r2SCAN+U+rVV10 gives Ni(HNO3)(NO3)2 (Pc) a V/N of 11.2 Å³ per atom. r2SCAN+rVV10 predicts that the gallium aluminum antimonide GaAl2Sb3 (Cc, No. 9) has an ε_static (point-charge screening) of 12.7. DFT (r2SCAN) gives the (113) facet of ordered TiGe0.5Si1.5 (Amm2, No. 38) a r2SCAN E_ads(H2, molecular) of -0.41 eV. DFT (r2SCAN) predicts that the (101) surface of ScZrCu2As3 (P21/m) has a WF of 4.40 eV. r2SCAN+rVV10 predicts that the Ba-Pd compound Ba2Pd (P-3m1, No. 164) has a shear modulus of 5.7 GPa and a Young modulus of 14.9 GPa. r2SCAN+rVV10 gives the (001) facet of lead zinc telluride PbZn31Te32 (Pm, No. 6) a surface energy of 0.51 J/m2. DFT (r2SCAN) gives the (0001) facet of platinum titanium nitride Pt2Ti13N12 (R-3m, No. 166) a WF of 4.31 eV. DFT (r2SCAN) gives BrC8Sc6Ta3 (P-31m, No. 162) a heat of formation of -0.76 eV atom⁻¹. the study of a defect in HSE06 (on r2SCAN's structures) predicts that a F atom occupying an O lattice site in potassium ditungstate (P21/c, No. 14) has an EC − ED of the dopant (HSE06) of 0.50 eV and a min(ET − EV, EC − ET) for the deepest defect level in HSE06 of 0.50 eV. DFT (r2SCAN) predicts that the palladium chromium oxide PdCrO4 (Pmn21, No. 31) has a D_calc of 6.22 g/cm^3, a crystal binding energy relative to isolated atoms of 4.46 eV atom⁻¹ and an electronic DOS g(EF) of 0.126 per eV per atom. r2SCAN+rVV10 predicts that InSbTe4 (P2/m, No. 10) has a heat of formation of -0.14 eV atom⁻¹. DFT (r2SCAN) predicts that Al3BC3 (P63/mmc, No. 194) has a compression modulus of 159 GPa. As measured, Al3BC3 (phase not stated) has a bulk modulus of 123 GPa (ceramic). TASK gives the strontium aluminum thorium oxide SrAl2ThO6 (R32, No. 155) a computed min. direct gap minus Eg (TASK mGGA) of 0.06 eV. DFT (r2SCAN) gives Fe2GeMn3Si2 (Cmcm, No. 63) a magnetic moment per atom of 1.67 μB/atom. DFT (r2SCAN) predicts that the yttrium copper telluride Y4Cu2Te3 (P-3m1, No. 164) has a shear modulus of 25 GPa and a Young modulus of 67 GPa. DFT (r2SCAN) gives LiZr3Rh2N (Fd-3m) a shear modulus of 69 GPa and a Young modulus of 182 GPa. DFT (r2SCAN) predicts that a neutral vacancy on the N sublattice in manganese scandium hafnium nitride MnScHf2N4 (P4/mmm, No. 123) (N-rich) has an E_f of 3.26 eV. DFT (r2SCAN) gives the potassium tin chloride K3SnCl5 (P21/c, No. 14) a shear modulus of 6 GPa and a Young modulus of 17 GPa. r2SCAN+D4 predicts that BiCl3 (P63/mmc) has a magnetic moment per atom of 0.00 μB/atom. DFT (r2SCAN) gives BaGe3HfO9 (P321, No. 150) a D_calc of 5.44 g/cm^3, a ΔE vs. competing phases of 250 meV/atom and a crystal binding energy relative to isolated atoms of 5.49 eV atom⁻¹. rev-vdW-DF2 predicts that pyrite-type ruthenium disulfide has a D_calc of 6.13 g/cm^3. Measurements on it find a density of 6.248 g/cm³ (laurite, X-ray density). DFT (r2SCAN) gives the (0001) facet of BaBiO6Sb (P312, No. 149) a surface energy of 0.75 J/m2. DFT (r2SCAN) gives the scandium titanium carbide Sc3TiC2 (R-3m, No. 166) a compression modulus of 99 GPa. r2SCAN+rVV10 predicts that the (010) facet of AsLi4Sb3Sr4 (Pm, No. 6) has a surface energy of 0.90 J/m2. DFT (r2SCAN) predicts that the (010) facet of orthorhombic copper germanium selenide has a surface energy of 0.33 J/m2. DFT-PBEsol gives the Th-Cu-Ga compound ThCu6Ga6 (Immm, No. 71) a V/N of 14.6 Å³ per atom. DFT (r2SCAN) gives a He interstitial in CSiY3 (Cmcm, No. 63) a net spin moment change of the simulation cell after inserting one helium atom of -0.19 Bohr magnetons. r2SCAN+rVV10 predicts that the cesium yttrium zirconium nitride CsY2Zr3N6 (P-3m1, No. 164) has a D_calc of 6.37 g/cm^3, a ΔE vs. competing phases of 20 meV/atom, a crystal binding energy relative to isolated atoms of 6.47 eV atom⁻¹ and an electronic DOS g(EF) of 0.11 per eV per atom. hybrid DFT (HSE06) gives Al2N2O2Si (P4122, No. 91) a computed lowest direct bandgap of 5.42 eV. In the lab, Al2N2O2Si (beta-sialon, P63/m) shows a band gap of 5.0 eV (ceramic). r2SCAN+rVV10 gives the (100) facet of Ba2F4O3W (Cc, No. 9) a surface energy of 0.69 J/m2. DFT (r2SCAN) predicts that Y3MnSi5 (P-62m) has a heat of formation of -0.66 eV atom⁻¹. DFT (r2SCAN) gives CsCl-type ruthenium aluminide a shear modulus of 117 GPa and a Young modulus of 299 GPa. Experimentally, it has a shear modulus of 106 GPa (polycrystal, experimental column of Table 8) and a Young's modulus of 267 GPa.